DFT results

Q: What does r2SCAN give for GaPd8 (I4/mmm, No. 139)?
A: The volume is 14.8 Å3/atom.

Task: estimate the r2SCAN result for LaSb5O12 (R-3m, No. 166).
Answer: volume 14.2 Å3/atom
Experiment gives LaSb5O12 (R-3m) a volume of 13.96 Å³/atom (293 K, diffraction).

Q: What does r2SCAN+rVV10 give for C4H10O (P1, No. 1)?
A: The volume is 7.3 Å3/atom.
Measurements on it find a volume of 7.99 Å³/atom (110 K, diffraction).

Q: What does r2SCAN give for Ir7Co (Fm-3m, No. 225)?
A: The volume is 13.9 Å3/atom.

Q: What does r2SCAN+rVV10 give for PuPaKS4 (Imma, No. 74)?
A: The volume is 30.5 Å3/atom.

Task: estimate the r2SCAN result for SrNiSn (C2/m).
Answer: volume 25.1 Å3/atom

Q: What does r2SCAN give for ZnNi15Cr4 (P4/mmm, No. 123)?
A: The volume is 11.0 Å3/atom.

Q: What does r2SCAN give for Ni3Ga (P63/mmc)?
A: The volume is 11.1 Å3/atom.